First-principles data

ilmenite-type MnSnO3, -0.75% (0001) biaxial strain
functional: SevenNet-l3i5 (machine-learned potential)
volume per atom: 12.5 A^3/atom
experiment: unstrained MnSnO3 (R-3): volume 12.02 Å³/atom (diffraction)

α-NiS [P63/mmc]
functional: PBEsol
unit-cell parameter a: 3.406 Å
cell length c: 5.078 Å
mass per unit volume: 5.910 g/cm³
nearest-neighbor distance averaged over all atoms: 2.340 Å
shortest bond length from S to its first coordination sphere: 2.340 Å
longest S bond length in the first coordination shell: 2.340 Å
experiment: a = 3.43 Å (β, hP4), density 5.5 g/cm³ (NiAs type)

CaMgOS [R3m]
functional: PBEsol
hole eff. mass (directional harmonic avg.): 0.583 m_0

ReWS2Se2 [P-6m2]
functional: vdW-DF
magnetization M: 0.00 μ_B/atom

Hf3MoN4 [Imm2]
functional: PET-OMat-S (machine-learned potential)
bulk modulus K: 266 GPa

AlSb [F-43m], +2% biaxial strain in the (111) plane
functional: PBEsol
theoretical band-gap energy: 0.79 eV
experiment: unstrained AlSb (F-43m): band gap 1.65 eV (indirect)

Na2LaYO4 [C2/m], -2% uniaxial strain along [100]
functional: PBEsol
volume per atom: 14.7 A^3/atom

Pd3RuGe2Si2 [Pm]
functional: AM05
volume per atom: 14.8 A^3/atom

NdMo6Te8 [R-3]
functional: PET-OMat-S (machine-learned potential)
elastic stiffness c44: 33.68 GPa

TiYAl2O6 [R32]
functional: PBEsol
formation enthalpy: -3.09 eV per atom

ScAlN2 [P3m1], in the unit cell of InAlN2
functional: PBE
hole eff. mass (directional harmonic avg.): 2.297 m_0

TiSiN2O [Cc], +0.5% axial strain in the [001] direction
functional: PBEsol
volume per atom: 14.1 A^3/atom

RbKBi2O4 [C2]
functional: PBE+D4
volume per atom: 20.6 A^3/atom

In3AlO6 [R3], -1.2% biaxial strain in the (10-10) plane
functional: PBE0@PBE
theoretical min. direct gap: 3.942 eV

Sc5Ge3 [P63/mcm]
functional: PBE
volume per atom: 20.3 A^3/atom

V4AlTe8 [F-43m], in the unit cell of Nb4AlTe8
functional: PBE
max. atomic spin moment m_s: 1.712 μB

Hg2ZnTe3 [Imm2], +1.5% biaxial strain in the (010) plane, other dimensions held
functional: LDA
theoretical band-gap energy: 0.00 eV

CoRhAl2 [P4/mmm]
functional: PET-OMat-S (machine-learned potential)
lowest Γ-point phonon frequency excluding acoustic modes (imaginary reported as negative): 161.8 cm^-1

CsKGe2Br6 [Pm]
functional: PET-OMAD-S (machine-learned potential)
formation enthalpy: -1.18 eV per atom

In2CS [P3m1]
functional: PBEsol
remark: doubtful
elastic stiffness c44: 19.43 GPa
isotropic Poisson ratio (VRH): 0.315
v_L (polycrystal): 4.555 km/s
transverse elastic wave velocity in the polycrystal: 2.368 km/s
θ_D from the mean sound velocity: 287.9 K

PbSnO2 [P4/nmm]
functional: vdW-DF-C09
formation enthalpy: -1.29 eV per atom

SiAl7 [P4/mmm]
functional: PBEsol
formation enthalpy: 0.03 eV per atom

CsLaCl4 [R-3m]
functional: PBEsol
elastic stiffness c33: 30.77 GPa
elastic stiffness c44: 12.83 GPa

Cs3Rb5O4 [R3m]
functional: PBEsol
remark: doubtful
hole eff. mass (directional harmonic avg.): 5.469 m_0

eskolaite (Cr2O3)
functional: PBE
unit-cell parameter a: 4.944 Å
cell length c: 13.81 Å
mass per unit volume: 5.178 g/cm³
nearest-neighbor distance averaged over all atoms: 1.969 Å
shortest bond length from O to its first coordination sphere: 1.969 Å
longest O bond length in the first coordination shell: 2.026 Å
experiment: a = 4.94, c = 13.57 Å (corundum), density 5.1 g/cm³ (pigment)

NbMoSe4, sheet, +0.8% biaxial strain in its plane
functional: PBE
average DOS within approximately ±0.2 eV of the Fermi level: 0.620 states/eV per atom
E_strain: 1.208 meV per atom
average in-plane stress (tensile positive): 0.868 N/m

TiO2 [P3221], in the unit cell of SnO2
functional: PBEsol
total (electronic + ionic) dielectric constant: 8.6
experiment: unstrained TiO2 (phase not stated): static permittivity 85 (at 10 GHz)

B2 NiAl [Pm-3m], -1.5% biaxial strain in the (001) plane
functional: PBE
theoretical band-gap energy: 0.00 eV
experiment: unstrained NiAl (CsCl structure, Pm-3m): band gap 0 eV (metallic, no gap)

CdZnO2 [P3m1], +1.5% (0001) biaxial strain
functional: PET-OMat-S (machine-learned potential)
lowest Γ-point phonon frequency excluding acoustic modes (imaginary reported as negative): 75.45 cm^-1

PdAuSn6Bi2 [C2]
functional: r2SCAN+rVV10
formation enthalpy: -0.07 eV per atom

ScInN2 [P3m1]
functional: PBEsol
mass per unit volume: 5.273 g/cm³
nearest-neighbor distance averaged over all atoms: 2.111 Å
unit-cell parameter a: 3.535 Å
cell length c: 5.463 Å
average of the 4 shortest interatomic distances from the In site: 2.157 Å

CdTiPAs [R3m], +2% biaxial strain in the (0001) plane
functional: PET-MAD-S 1.6 (machine-learned potential)
lowest Γ-point phonon frequency excluding acoustic modes (imaginary reported as negative): 55.21 cm^-1